{"compound": "Fe-Co-Pt compound FeCoPt2", "space_group": "#123", "method": "DFT-r2SCAN", "shear modulus [GPa]": 94, "modulus of elasticity in tension [GPa]": 246}
{"compound": "wurtzite ZnTe", "space_group": "P63mc", "method": "r2SCAN+rVV10", "donor level depth E_C − E_D (hydrogenic model) [meV]": 16.3, "effective donor Bohr radius a_D [angstrom]": 43.8, "ε_static (point-charge screening)": 10.0}
{"compound": "Tl2Mg2S5", "space_group": "P-3m1", "method": "r2SCAN+rVV10", "bulk elastic modulus [GPa]": 41}
{"compound": "Ti2CdC (titanium cadmium carbide)", "space_group": "#194", "method": "DFT-PBEsol", "formation energy per atom [eV per atom]": -0.60}
{"compound": "double perovskite barium calcium tungsten oxide", "space_group": "#225", "method": "DFT-r2SCAN", "calculated smallest direct gap [eV]": 3.32, "experiment": "Ba2CaWO6 (I4/m): optical gap = 3.6 eV (at room temperature, from the onset of optical absorption)"}
{"compound": "ZnZr8N4 (zinc zirconium nitride)", "space_group": "#87", "system": "dilute limit of Pb doping", "method": "DFT-r2SCAN", "Pb solution energy E_sol [eV]": -1.34, "E_sol(Pb) at the solubility limit [eV]": -0.64, "ΔV per Pb atom [Å^3]": 4.3}
{"compound": "GaAl4Sb5 (gallium aluminum antimonide)", "space_group": "#44", "method": "DFT-r2SCAN", "calculated electronic band gap [eV]": 1.27, "experiment": "Al0.8Ga0.2Sb (alloy, F-43m): band gap = 1.49 eV (300 K, cast ingot, p-type 8.6e17 to 2.8e18 cm-3, optical)"}
{"compound": "Sr-Zn-Ga compound Sr3Zn2Ga", "space_group": "#15", "system": "(010) surface", "method": "DFT-r2SCAN", "surface energy γ [J/m^2]": 0.38}
{"compound": "Ca-Ni-Ga compound CaNi4Ga2", "space_group": "#140", "method": "DFT-r2SCAN", "bulk elastic modulus [GPa]": 130}
{"compound": "A-site-ordered spinel Cr4InLiS8", "method": "r2SCAN+U", "density [g/cm^3]": 3.66, "formation energy ΔE_cp relative to the most competing phases [meV per atom]": -39}
{"compound": "V5Se2 (vanadium selenide)", "space_group": "#139", "method": "r2SCAN+rVV10", "energy barrier for interlayer sliding [meV Å⁻²]": 5.65, "sliding energy barrier (higher value if there are two interlayer gaps) [meV Å⁻²]": 5.65}
{"compound": "(103)-oriented Tm3AsS2 surface", "space_group": "#71", "method": "DFT-r2SCAN", "E_ad (intact NH3, r2SCAN) [eV]": -0.92}
{"compound": "MgTe2O5", "space_group": "#60", "method": "r2SCAN+rVV10", "density [g/cm^3]": 5.21, "formation energy ΔE_cp relative to the most competing phases [meV per atom]": 12, "atomisation energy per atom [eV per atom]": 4.29}
{"compound": "Y-Hg-Tl compound Y2HgTl", "space_group": "#225", "system": "(110) surface", "method": "RPBE", "RPBE ΔE_ads(*O) [eV]": -2.668}
{"compound": "Nb2O13Se4", "space_group": "#7", "method": "r2SCAN+rVV10", "density [g/cm^3]": 4.40, "formation energy ΔE_cp relative to the most competing phases [meV per atom]": -14, "atomisation energy per atom [eV per atom]": 4.80}
{"compound": "Gd-Fe-Al compound GdFe4Al8", "space_group": "#139", "method": "DFT-r2SCAN", "bulk elastic modulus [GPa]": 118}
{"compound": "Tb3GaS2", "space_group": "Immm", "system": "(103) surface", "method": "DFT-r2SCAN", "surface energy γ [J/m^2]": 0.86}
{"compound": "TaRuPd2", "space_group": "P4/mmm", "system": "(111) surface", "method": "DFT-r2SCAN", "work function [eV]": 4.96}
{"compound": "YCrB2O6", "space_group": "#148", "method": "r2SCAN+U (on a learned potential's structures, which DFT didn't relax again where its forces were small, with any size correction from that potential's own relaxations)", "copper interstitial migration energy along the most favorable pathway [eV]": 0.224}
{"compound": "NaCuZr2F11 (sodium copper zirconium fluoride)", "space_group": "#2", "method": "r2SCAN+U", "density [g/cm^3]": 3.78, "formation energy ΔE_cp relative to the most competing phases [meV per atom]": 11}
{"compound": "Sr-Au-Cd compound SrAuCd", "space_group": "#62", "method": "DFT-r2SCAN", "density [g/cm^3]": 8.43, "formation energy ΔE_cp relative to the most competing phases [meV per atom]": -29, "atomisation energy per atom [eV per atom]": 2.75, "density of states at the Fermi level [per eV per atom]": 0.51}
{"compound": "Sc4Ir3Zn", "space_group": "I4/mmm", "system": "(314) surface", "method": "DFT-r2SCAN", "surface energy γ [J/m^2]": 1.83}
{"compound": "Ta-Sn compound TaSn2", "space_group": "#180", "method": "DFT-r2SCAN", "volume per atom [A^3/atom]": 20.6, "experiment": "TaSn2 (Fddd): volume = 22.04 Å³/atom (diffraction)"}
{"compound": "chalcopyrite CdGeP2", "space_group": "I-42d", "method": "DFT-r2SCAN", "donor level depth E_C − E_D (hydrogenic model) [meV]": 8.3, "effective donor Bohr radius a_D [angstrom]": 65.6, "ε_static (point-charge screening)": 13.2}